First-principles data

an independent-particle absorption spectrum (r2SCAN+U, shifted to HSE06's gap) predicts that the chromium vanadium oxide CrVO₄ (I4₁md) (gap: HSE06, wavelength: 589, thickness: 500) has a calculated absorption onset offset E_onset − Eg of 0.43 eV, a difference in optical absorption threshold between polarizations of 0.00 eV, an abs. coeff. (589 nm) of 28.54 per μm, a theoretical maximum solar cell efficiency for a film 500 nm thick of 19.4 %, a RI at 589 nm of 3.65 and a birefringence value (Δn) at λ = 589 nm of 0.626.

r2SCAN+rVV10 predicts that the sodium thallium mercury fluoride NaTlHg₂F₆ (R3) has a density ρ of 8.67 g cm⁻³ and a cohesive energy of the solid of 2.98 eV per atom.

r2SCAN meta-GGA predicts that the lithium cobalt fluoride Li₂CoF₄ (P1) has a density ρ of 3.43 g cm⁻³, an energy above the convex hull of competing phases of 43 meV per atom and a cohesive energy of the solid of 4.36 eV per atom.

When MnF2 (rutile, P42/mnm) is measured, the band gap is 9.0 eV. r2SCAN+U gives alpha-PbO2-type MnF₂ a calculated direct gap Eg^dir of 3.88 eV.

PBEsol, harmonic predicts that UO₂Cl₂ (C2/m) has a lowest non-acoustic phonon frequency at Γ using the PBEsol functional (negative values denote imaginary modes) of 6 cm⁻¹, a PBEsol maximum zone-center phonon frequency without the nonanalytic term of 980 cm⁻¹, a lowest cell-doubling zone-boundary phonon frequency from PBEsol (imaginary frequencies given as negative) of 1 cm⁻¹, a PBEsol minimum phonon frequency ω_min (negative if imaginary, otherwise set to 0) of 0 cm⁻¹, a maximum lattice vibrational frequency at the PBEsol level of 992 cm⁻¹ and a ⟨ωph⟩ from PBEsol of 254 cm⁻¹.

r2SCAN meta-GGA predicts that the cobalt platinum selenide CoPt₂Se₄ (Fd3̄m) has a largest atom-resolved magnetic moment of 1.71 Bohr magnetons, a magnetisation μ0M of 0.00 T, a magnitude of the spin polarization at the Fermi level of 0.0 % and a magnetic energy difference ΔE = E_other − EFM (lowest-energy other order) of -24 meV per magnetic atom.

r2SCAN+U+rVV10 predicts that the rubidium cobalt platinum chloride Rb₂CoPtCl₆ (P4/mmm) has a formation energy from the elements of -1.34 eV per atom.

r2SCAN meta-GGA gives Rb2U3O10 (I4/mmm) a net magnetization of 0.00 μB per atom.

r2SCAN meta-GGA gives Gd₂O₂Se (I4/mmm) a bulk modulus of 87 GPa.

r2SCAN+U predicts that CoFeCrO4 (Imma) has a density ρ of 5.17 g cm⁻³ and an energy above the convex hull of competing phases of 10 meV per atom.

r2SCAN+rVV10 gives AgTe₃I (Pma2) a net magnetization of 0.00 μB per atom.

DFT (PBE) predicts that KAl(SO₄)₂ (P3̄) has a formation energy from the elements of -1.86 eV per atom.

r2SCAN meta-GGA gives Ni12H (P-3m1) a density ρ of 9.12 g cm⁻³, an energy above the convex hull of competing phases of 20 meV per atom, a cohesive energy of the solid of 4.46 eV per atom and a density of states at the Fermi level of 1.29 per eV per atom.

DFT (PBE) gives the titanium nitride Ti₈N (P3̄m1) a formation energy from the elements of -0.41 eV per atom.

r2SCAN+rVV10 predicts that V₂MoO₆F₄ (Cmc2₁) has a calculated direct gap Eg^dir of 1.68 eV.

DFT (PBE) predicts that the gold uranium sulfide AuUS (P4/nmm) has a net magnetization of 0.97 μB per atom.

r2SCAN meta-GGA gives V6PtSi (Pm-3) a modulus of rigidity (G) of 108 GPa and a tensile modulus of 279 GPa.

DFT (PBE) predicts that beta-ErH₂ (remark: 4f levels left out) has a calculated E_gap of 0.00 eV.

r2SCAN meta-GGA predicts that TlBaLaCuO₅ (P4mm) has a largest atom-resolved magnetic moment of 0.49 Bohr magnetons, a magnetisation μ0M of 0.00 T and a magnetic energy difference ΔE = E_other − EFM (lowest-energy other order) of -73 meV per magnetic atom.

r2SCAN+rVV10 gives the cesium molybdenum oxide Cs₄MoO₅ (I4̄) a formation energy from the elements of -1.95 eV per atom.

r2SCAN meta-GGA gives the potassium magnesium phosphide KMgP (P4/nmm) a formation energy from the elements of -0.81 eV per atom.

As measured, Li3SrMnN3 (R-3) has a band gap of 1.11 eV (powder, diffuse reflectance). r2SCAN meta-GGA gives Li3SrMnN3 (R-3) a calculated direct gap Eg^dir of 1.44 eV.

r2SCAN meta-GGA predicts that the sodium osmium oxide NaOsO₃ (Pnma) has a net magnetization μ_0M due to spin canting of 13.8 mT.

r2SCAN meta-GGA predicts that CsPt2Zn2 (I4/mmm) has a net magnetization of 0.00 μB per atom.

DFT-LDA predicts that Co₂O₂(SO₄)·2H₂O (I4̄) (compare: mixture) has a volume in the local-density approximation of 8.57 A^3/atom and an energy of formation ΔEf (DFT-LDA) of -1.397 eV per atom.

r2SCAN meta-GGA gives FeCoIr2 (P4mm) a formation energy from the elements of -0.06 eV per atom.

When NiO(OH) (phase not stated) is measured, the optical gap is 1.75 eV (approximate, n-type, charged electrode material, optical absorption). HSE06 hybrid DFT gives β-NiO(OH) (C2/m) a bandgap calculated with the HSE06 hybrid functional of 1.76 eV.

r2SCAN+rVV10 gives intermetallic Na₅AuBi₂ (Pmm2) a bulk modulus of 17 GPa.

r2SCAN+U gives LiVO₂F₂ (P2₁) (remark: the crystal is unstable) an oxidation potential vs. Li metal of 4.15 V and a reduction limit V_red (vs. Li) of 4.44 V.

r2SCAN meta-GGA predicts that RbLiFe2O4 (P6322) has a calculated direct gap Eg^dir of 2.81 eV.

DFT (PBE) gives intermetallic UCo₂Be₂ (I4/mmm) a density ρ of 10.03 g cm⁻³, an energy above the convex hull of competing phases of 133 meV per atom, a cohesive energy of the solid of 4.89 eV per atom and a density of states at the Fermi level of 0.84 per eV per atom.

r2SCAN+U gives the calcium iron oxide Ca₂FeO₃ (P3̄m1) a formation energy from the elements of -2.65 eV per atom.